Simulation summary

crystal; symmetry; case; theory; computed bandgap energy [eV]; experimental value
CAl4Cl6O; R3m; -; HSEsol; 3.3; -
Ta3Zr2Fe2; C2/m; +2.4% biaxial strain in the (001) plane, other dimensions held; DFT-r2SCAN; 0.0; -
V3Co; Pm-3n; -3% uniaxial strain along [001]; DFT (LDA); 0.0; -
Ca8Co; Fm-3m; +0.75% uniaxial strain along [110]; DFT-HSE06; 0.0; -
tetragonal B7NAs6; I-4m2; using the B7NP6 cell parameters; DFT-HSE06; 0.6; -
tetragonal potassium hexaiodotellurate; I4/m; using the K2TeAt6 cell parameters; DD-RSH-CAM; 2.9; unstrained K2TeI6 (P21/c): optical gap = 1.38 eV (optical)
monoclinic MnFe3B4; C2/m; -; DFT-HSE06; 0.0; -
orthorhombic Ta11Cr; Cmmm; under biaxial strain of -0.8% in the (100) plane; DFT-PBEsol; 0.0; -
trigonal InSbSSe2; P3m1; uniaxial [11-20] strain of +1%; HSE06+D3(BJ); 0.8; -
double perovskite LiLa2NbO6; -; under biaxial strain of -1.2% in the (001) plane; DFT-HSE06; 5.2; -
Co2Pd2GeSi; P4mm; -; DFT-HSE06; 0.0; -
Pb3CdSe4; Amm2; -; DFT-HSE06; 0.9; -
monoclinic PbIBr2; C2/m; -; CAM-B3LYP; 4.0; -
Ta4Ru2NiAl9; P4mm; -; DFT-r2SCAN; 0.0; -
2H-copper aluminum oxide; P63/mmc; shear strain of +2.25% between the [1-100] and [0001] directions; MN12-SX; 3.7; -
SiO2; P6222; -2.4% uniaxial strain along [0001]; PBEsol+D3(BJ); 5.7; unstrained SiO2 (amorphous, fused silica): band gap = 9.0 eV (298 K)
cubic Ti3GaC; Pm-3m; -; TPSS; 0.0; -
monoclinic Cs4CdZnSn2; C2/m; -; DFT-HSE06; 0.9; -
Cu6SnWS8; F-43m; -; DFT-HSE06; 1.7; -
rhombohedral zinc oxide; R3m; under biaxial strain of -3% in the (10-10) plane; DFT-r2SCAN; 1.1; unstrained ZnO (wurtzite, P63mc): band gap = 3.37 eV
orthorhombic tungsten diphosphide; -; shear strain of +3.6% between the [100] and [001] directions; vdW-DF-cx; 0.0; unstrained WP2 (Cmc21): band gap = 0 eV (a metal, no gap)
monoclinic La2WO6; C2/m; -; M06; 3.9; -
LaYMn4Si4; Cmmm; -; HISS; 0.0; -
monoclinic InGaTeS; Pm; 0% unlike-species pairs, Pm ordering; GW (G0W0 from PBEsol); 0.9; -
SrLa2HfO6; R-3; -; RS-DDH; 6.1; -
trigonal La3Y2LuO9; P3m1; under biaxial strain of -2.25% in the (10-10) plane; HSE12s; 5.1; -
Pd4Pt4Si3Ge; I4mm; -; DFT-HSE06; 0.0; -
zinc-blende GaN; F-43m; -; DFT-HSE06; 3.0; band gap = 3.24 eV (zincblende, 300 K, direct)
rhombohedral Ag3AuSe2; R32; -; DFT-PBEsol; 0.0; Ag3AuSe2 (I4132): band gap = 0.9 eV (powder, diffuse reflectance)
monoclinic perfluoropentacene; P21/c; under biaxial strain of -2% in the (010) plane; HSE06+D3; 1.2; C22F14 (P21/c): band gap = 2.5 eV (film, 10 nm)
orthorhombic Ba2RhPdSn4; Amm2; pressurized to 1.5 GPa; PBEsol+DMFT; 0.0; -
trigonal NiPt3O8; P-3m1; under biaxial strain of +2.25% in the (0001) plane; B3PW91; 2.2; -